Calculated properties

Cr2VTa4N7 (No. 12) by r²SCAN (remark: doubtful: it includes the strain energy of another functional's geometry) -> formation enthalpy -0.99 eV per atom
Fe2CrHf (No. 123) by PBE -> V/N 13.3 A^3/atom
PtTiSe2Te2 (No. 164), at 2 GPa by rev-vdW-DF2 -> unit-cell parameter a 3.790 Å, lattice constant c 11.12 Å, density ρ 7.876 g/cm³, average nearest-neighbour interatomic distance 2.637 Å, distance from tellurium to the closest atom in its first coordination shell 2.658 Å, maximum distance from Te to its first-shell neighbors 2.658 Å
NbAlCr2Se6 (No. 146), +1.5% biaxial strain in the (0001) plane by PET-OMat-S (machine-learned potential) -> V/N 21.3 A^3/atom
MoAl2 (No. 225) by PBE -> lowest optical phonon frequency at Γ (imaginary shown as negative) 259.9 cm-1
Ta2O5 (Cmmm), -1.6% uniaxial strain along [001] by PBE -> V/N 14.0 A^3/atom [experiment: unstrained Ta2O5 (Pmmm): volume = 12.73 Å³/atom (diffraction)]
low-temperature 4H-strontium manganite by LAK (remark: not the ground state) -> largest on-site spin moment 2.842 μ_B [experiment: ordered moment = 2.27 μB (4-layer polytype, for Mn, neutron powder diffraction)]
MoNbSe4 (P-6m2), at 4 GPa by PBE+D3(BJ) -> electronic DOS in a window of about ±0.2 eV centered on the Fermi energy 0.442 states/eV per atom
GaNaSeTe (No. 187), on the lattice of InGaSeTe by PBE+D3(BJ) -> electronic DOS in a window of about ±0.2 eV centered on the Fermi energy 0.817 states/eV per atom
ZrTiS4 (P21/m) by MACE-MPA-0 (machine-learned potential) -> V/N 19.5 A^3/atom
Sn6LaLu (No. 123) by SevenNet-0 (machine-learned potential) -> bulk elastic modulus 56 GPa
trigonal selenium, at 3 GPa by PET-MAD-S 1.6+D3(BJ) (machine-learned potential) -> V/N 23.7 A^3/atom [experiment: Se (P3221) at ambient pressure: volume = 27.10 Å³/atom (diffraction)]
YGa2BN4 (No. 156) by optB88-vdW -> directionally averaged hole effective mass (harmonic mean) 1.570 m₀
Fe4ZrSr (No. 216) by r²SCAN -> net spin moment 1.26 μB per atom
ZrHfBa2O6 (No. 123), at 3 GPa by LDA -> electron band mass 0.46 m₀
orthorhombic tridymite (SiO2) (C2221), +1.2% biaxial strain in the (001) plane by Tersoff (force field) -> V/N 15.9 A^3/atom [experiment: unstrained SiO2 (C2221): volume = 15.08 Å³/atom (diffraction)]
WTiO4 (Cmmm), -2% biaxial strain in the (010) plane by revPBE -> total DOS at the Fermi energy 0.600 states/eV per atom, energy relative to the unstrained structure 16.52 meV/atom, average in-plane stress (σ_xx + σ_yy)/2 (tensile > 0) -13.00 GPa
gray tin (tin) by LDA -> bulk elastic modulus 45 GPa [experiment: bulk modulus = 42.6 GPa (α (diamond cubic))]
InGa2N3 (No. 71) by PBEsol -> density ρ 7.788 g/cm³, average nearest-neighbour interatomic distance 2.114 Å, unit-cell parameter a 3.077 Å, unit cell dimension b 4.415 Å, lattice constant c 9.301 Å, average distance from the Ga site to its 6 nearest neighbors 2.162 Å
Co6TiGe3Si3 (No. 156), -2% biaxial strain in the (0001) plane by PBEsol -> electronic DOS in a window of about ±0.4 eV centered on the Fermi energy 0.714 states/eV per atom, spin polarisation in the vicinity of the Fermi level -0.71 %, largest on-site spin moment 0.168 μ_B, energy relative to the unstrained structure 12.19 meV/atom, average in-plane stress (σ_xx + σ_yy)/2 (tensile > 0) -8.620 GPa
LiGe3P3 (No. 26) by SevenNet-l3i5 (machine-learned potential) -> modulus of rigidity (Hill average) 17.34 GPa, E_Hill 43.78 GPa, ν (Hill average) 0.263, longitudinal sound speed in the polycrystalline material 3.858 km/s, aggregate shear-wave velocity V_S 2.189 km/s, Debye temperature derived from elastic moduli 263.3 K
TiO2 (titanium dioxide) (No. 15) by LDA -> V/N 23.5 A^3/atom [experiment: TiO2 (P42/mnm): volume = 10.39 Å³/atom (diffraction)]
CdAs2 (cadmium diarsenide) (No. 98), +1% biaxial strain in the (001) plane by PBE0 -> calculated E_gap 1.76 eV [experiment: unstrained CdAs2 (I4122): band gap = 1.0 eV (approximate value, crystalline)]
Sc4CN3 (No. 221) by LDA -> V/N 11.2 A^3/atom
V3HfSi4 (No. 6), on the lattice of HfTi3Si4 by LDA -> calculated E_gap 0.00 eV
cubic perovskite barium titanate by HSE03 -> calculated E_gap 2.91 eV [experiment: band gap = 3.41 eV (thermal gap from high-temperature equilibrium conductivity (above 600 C), conductivity minimum vs PO2)]
Zn2CdMg3O6 (No. 8), -1% biaxial strain in the (001) plane by LAK (remark: doubtful) -> directionally averaged hole effective mass (harmonic mean) 1.157 m₀
Mg3Zr2O7 (I4/mmm) by PBE -> electron band mass 0.33 m₀
Ir5Ru3 (No. 38), +2.4% biaxial strain in the (001) plane by LAK (remark: doubtful: the k-mesh, or the interpolation on it, may be too coarse) -> electronic DOS in a window of about ±0.2 eV centered on the Fermi energy 1.005 states/eV per atom
zinc-blende magnesium oxide by HSE06 (remark: doubtful: it includes the strain energy of another functional's geometry) -> relative energy (rocksalt phase = 0) 131.3 meV/atom
VTaC2 (No. 123) by SevenNet-0 (machine-learned potential) -> modulus of rigidity (Hill average) 106.0 GPa, E_Hill 287.0 GPa, stiffness matrix element C11 454.9 GPa, stiffness matrix element C12 308.2 GPa, stiffness matrix element C13 166.3 GPa, stiffness matrix element C33 783.6 GPa
Li2SO4 (lithium sulfate) (No. 63) by r²SCAN+D3(BJ) (remark: doubtful: it includes the strain energy of another functional's geometry) -> formation enthalpy -2.03 eV per atom [experiment: Li2SO4 (monoclinic, P21/c): formation enthalpy = -1436 kJ/mol]